First-principles data

Task: estimate the r2SCAN result for YSc₃AlN₅ in Cm.
Answer: lattice constant a 10.59 Å, lattice constant b 3.197 Å and lattice constant c 7.841 Å

Task: estimate the PBE result for ordered Cd₀.₈Zn₀.₂Te in Imm2.
Answer: lattice constant a 4.596 Å, lattice constant b 23.03 Å, lattice constant c 6.512 Å, density 5.556 g/cm³, mean distance to the nearest neighbour 2.782 Å and shortest distance between two atoms 2.677 Å

Task: estimate the PBEsol result for GeSiN₂O in Cm.
Answer: lattice constant a 5.649 Å, lattice constant b 9.141 Å, lattice constant c 5.007 Å and β of the conventional cell 90.51 °

Q: What does PBE give for BaPbZr2O6 in Pmm2?
A: The lattice constant a is 4.205 Å, the lattice constant b is 8.402 Å and the lattice constant c is 4.248 Å.

Task: estimate the PBEsol result for Y(La) in hexagonal lanthanum oxysulfide in P3̄m1 (1 out of 12).
Answer: lattice constant a 4.000 Å, lattice constant c 6.854 Å, mean distance from the doped site to its 4 nearest neighbours 2.274 Å and change in volume per atom -1.403 %

Task: estimate the PBEsol result for Zr(Hf) in ordered Hf₀.₄Ti₀.₆N in C2/m (25% Zr doping).
Answer: lattice constant a 10.19 Å, lattice constant b 3.077 Å, lattice constant c 7.509 Å, mean distance from the doped site to its 6 nearest neighbours 2.220 Å and change in volume per atom 0.437 %

Q: What does PBE give for Al(Si) in willemite-II silicon nitride (1 out of 12)?
A: The lattice constant a is 6.521 Å, the mean distance from the doped site to its 4 nearest neighbours is 1.869 Å and the change in volume per atom is 1.543 %.

Task: estimate the LDA result for Ti(Hf) (site 2 of 2) in ordered Hf₀.₃₇₅Zr₀.₆₂₅N in P6̄m2 (16.7% Ti doping).
Answer: lattice constant a 3.118 Å, lattice constant c 21.50 Å, mean distance from the doped site to its 6 nearest neighbours 2.182 Å and change in volume per atom -1.035 %

Task: estimate the LDA result for zinc-blende CdTe in F-43m.
Answer: lattice constant a 6.422 Å, density 6.018 g/cm³, mean distance to the nearest neighbour 2.781 Å and mean distance from Te to its 4 nearest neighbours 2.781 Å
Measurements on CdTe (F-43m) find a = 6.46 Å (diamond-like) and a density of 5.9 g/cm³ (298 K).

Task: estimate the PBEsol result for Bi(S) in sulvanite-type copper tantalum sulfide in P4̄3m (1 out of 16).
Answer: lattice constant a 5.476 Å, mean distance from the doped site to its 4 nearest neighbours 2.709 Å and change in volume per atom 1.593 %

Q: What does r2SCAN give for ordered GaAs₀.₈Sb₀.₂ in Cm?
A: The lattice constant a is 13.50 Å, the lattice constant b is 4.079 Å and the lattice constant c is 9.975 Å.

Q: What does PBE+D3(BJ) give for ordered MoS₀.₅Se₁.₅ in P3m1?
A: The lattice constant a is 3.244 Å and the lattice constant c is 12.57 Å.

Q: What does r2SCAN give for In₅GaN₆ in P31m?
A: The lattice constant a is 6.038 Å, the lattice constant c is 5.626 Å, the density is 6.805 g/cm³, the mean distance to the nearest neighbour is 2.070 Å and the shortest distance between two atoms is 1.952 Å.

Task: estimate the PBEsol result for ZrMo₂ in I4₁/amd (at a (001) biaxial strain of -0.8%).
Answer: lattice constant a 5.282 Å and lattice constant c 7.604 Å

Task: estimate the PBEsol result for In(Zn) in MgCdZnO₃ in P3m1 (1 out of 4).
Answer: lattice constant a 3.128 Å, lattice constant c 7.854 Å, mean distance from the doped site to its 6 nearest neighbours 2.198 Å and change in volume per atom 3.844 %

Task: estimate the PBE result for In₂GaSb₂As in Cm.
Answer: lattice constant a 14.84 Å, lattice constant b 4.486 Å, lattice constant c 6.351 Å, density 5.361 g/cm³, mean distance to the nearest neighbour 2.632 Å and β of the conventional cell 115.1 °

Task: estimate the PBE result for Ga(Ni) in Fe₃CoNi₂ in Pmmm (1 out of 12).
Answer: lattice constant a 2.521 Å, lattice constant b 3.570 Å, lattice constant c 7.599 Å, mean distance from the doped site to its 12 nearest neighbours 2.562 Å and change in volume per atom 0.488 %

Q: What does PBE give for CaCo₂P₂ in I4/mmm?
A: The lattice constant a is 3.853 Å and the lattice constant c is 9.574 Å.
When CaCo2P2 (I4/mmm) is measured, a = 3.851, c = 9.555 Å (2 K, neutron powder diffraction).

Q: What does PBE+D3(BJ) give for ordered GaSe₀.₅S₀.₅ in P3m1?
A: The lattice constant a is 3.682 Å, the lattice constant c is 15.59 Å, the density is 4.547 g/cm³, the mean distance to the nearest neighbour is 2.408 Å and the mean spacing of the layers is 7.792 Å.

Q: What does r2SCAN give for Sn(Ge) in ordered Ge₀.₅Si₀.₅O₂ in P4̄2₁m (1 out of 4)?
A: The lattice constant a is 4.345 Å, the lattice constant c is 5.649 Å, the mean distance from the doped site to its 6 nearest neighbours is 1.999 Å and the change in volume per atom is 3.964 %.

Q: What does PBEsol give for MgCdZn₂O₄ in Amm2?
A: The lattice constant a is 3.316 Å, the lattice constant b is 7.837 Å, the lattice constant c is 8.249 Å, the density is 5.135 g/cm³, the mean distance to the nearest neighbour is 1.986 Å and the shortest distance between two atoms is 1.962 Å.

Task: estimate the PBE result for LaZn₂InAs in P4/nmm.
Answer: lattice constant a 4.707 Å, lattice constant c 10.11 Å, density 6.809 g/cm³, mean distance to the nearest neighbour 2.768 Å and shortest distance between two atoms 2.586 Å

Q: What does PBE give for Ag(Mg) in γ-magnesium orthosilicate (1 out of 16)?
A: The lattice constant a is 8.193 Å, the mean distance from the doped site to its 6 nearest neighbours is 2.251 Å and the change in volume per atom is 1.628 %.

Q: What does PBEsol give for Si₃Ge₂Sn in P3m1 (+1% biaxial strain in the (0001) plane, indexed on the ordered cell)?
A: The lattice constant a is 4.066 Å and the lattice constant c is 9.810 Å.

Q: What does PBE give for Ba₂YCu₃O₈ in P4/mmm?
A: The lattice constant a is 3.914 Å and the lattice constant c is 11.61 Å.

Task: estimate the PBEsol result for ZrSiC₂ in P6₃mc.
Answer: lattice constant a 3.357 Å, lattice constant c 10.82 Å, density 4.507 g/cm³, mean distance to the nearest neighbour 1.951 Å and shortest distance between two atoms 1.856 Å

Task: estimate the PBEsol result for ScTaC2 in R-3m.
Answer: lattice constant a 3.171 Å, lattice constant c 15.77 Å, density 9.067 g/cm³, mean distance to the nearest neighbour 2.233 Å and shortest distance between two atoms 2.212 Å

Q: What does PBE give for ordered CdSe₀.₈Te₀.₂ in I4̄m2?
A: The lattice constant a is 4.452 Å and the lattice constant c is 31.31 Å.

Task: estimate the r2SCAN result for YScF₆ in Fm3̄m.
Answer: lattice constant a 8.392 Å

Task: estimate the r2SCAN result for Cu₂Al₃ in P3̄m1.
Answer: lattice constant a 4.102 Å and lattice constant c 4.991 Å
In the lab, it shows a = 4.106, c = 5.094 Å (τ3).

Task: estimate the PBE result for Mg(Na) (site 1 of 3) in ordered NaCl₀.₇₅Br₀.₂₅ in Immm (6.25% Mg-doped, under -0.75% (100) epitaxial strain).
Answer: lattice constant a 5.738 Å, lattice constant b 5.886 Å, lattice constant c 11.45 Å, mean distance from the doped site to its 6 nearest neighbours 2.694 Å and change in volume per atom 0.892 %

Q: What does PBE+D3(BJ) give for Pb(Sc) (9-fold site) in ScSbSeTe₂ in Cm (1 out of 6)?
A: The lattice constant a is 13.99 Å, the lattice constant b is 3.898 Å, the lattice constant c is 10.03 Å, the mean distance from the doped site to its 9 nearest neighbours is 3.328 Å and the change in volume per atom is 2.713 %.